Computed values

Formula  Symmetry  System  lab value  Functional  Result
rhombohedral SnSrNa₂I₆  R3, rhombohedral  Hg_Na center (site 2 of 2), substitution level 1/6  -  HISS  calculated widest gap near the Fermi level 1.744 eV; calculated gap between filled and empty levels 0.855 eV; net spin moment of the cell 1 μB; largest spin moment on one atom 0.463 μB
chalcopyrite silver thioaluminate  I-42d, tetragonal  -  band gap 3.13 eV (single crystal, room-temperature gap)  DFT-HSE06  calculated widest gap near the Fermi level 3.159 eV; calculated gap between filled and empty levels 3.159 eV